Computed values

Formula	Space group	Case	experiment	Theory	Volume [Å³/atom]
Ba2Se3S	Fmm2	-	-	r2SCAN+rVV10	30.2
orthorhombic Sr(BrO3)2	#43	-	-	r2SCAN+rVV10	15.8
cubic LiBeSb	#216	-	LiBeSb (P63mc): volume = 16.78 Å³/atom (diffraction)	GGA-PBEsol	16.5
cubic MgPdH	#198	-	-	r²SCAN	11.8
monoclinic Na4BaTe2	#11	-	-	r2SCAN+rVV10	37.0
monoclinic La4Ac2B2N7	#12	-	-	GGA-PBEsol	15.9
monoclinic K2TiS3	#15	-	-	r2SCAN+rVV10	25.9
orthorhombic Li4NiNCl2	#71	-	-	r²SCAN	15.5
monoclinic NaSnBr3	#9	-	-	r2SCAN+rVV10	32.5
trigonal ZnGa2TiN4	#156	-	-	r²SCAN	11.0
orthorhombic AgOsO2Cl2	#38	-	-	r²SCAN	18.0
TiAl4	I4/m	-	-	r²SCAN	15.9
orthorhombic LaF3	#59	-	LaF3 (P-3c1): volume = 13.69 Å³/atom (diffraction)	r²SCAN	12.7
CuAuI2	Pccm	-	-	optB86b-vdW	29.3
rhombohedral YTh2Pd2	#148	-	-	r²SCAN	25.9
tetragonal Na5PbSb	#123	-	-	r²SCAN	29.8
rhombohedral Mg2Ti3C2O3	#166	-	-	GGA-PBEsol	9.7
Ra2Pd3	Immm	-	-	r2SCAN+rVV10	26.3
cubic Zr8P7	#225	-	-	r²SCAN	19.4
Sc3ZrIn2N2	P3m1	-	-	r²SCAN	17.2
tetragonal Zn4In3N5F2	#119	-	-	r2SCAN+rVV10	13.8
cubic YCd3	#221	-	YCd3 (Fm-3m): volume = 25.45 Å³/atom (diffraction)	GGA-PBE	24.3
cubic GeIBr	#216	-	-	r2SCAN+rVV10	33.0
monoclinic PtSeS	#12	-	-	r2SCAN+rVV10	20.3
triclinic V2O5	#1	without spin polarization	V2O5 (Pmmn): volume = 12.65 Å³/atom (diffraction)	r²SCAN	11.8
MoSi2-type FeAl2	-	-	-	r²SCAN	12.7
BaTc2As2	I4/mmm	-	-	r²SCAN	22.0
K4H3(OH)	Amm2	-	-	rev-vdW-DF2	19.7
triclinic NOBrF6	#1	-	-	r2SCAN+D4	14.8
orthorhombic Cu3TiTe2S2	#35	-	-	r²SCAN	22.9
cavoite (CaV3O7)	-	-	volume = 12.98 Å³/atom (100 K, diffraction)	r2SCAN+U	13.0
NaHSe	Pmn21	-	-	r²SCAN	19.4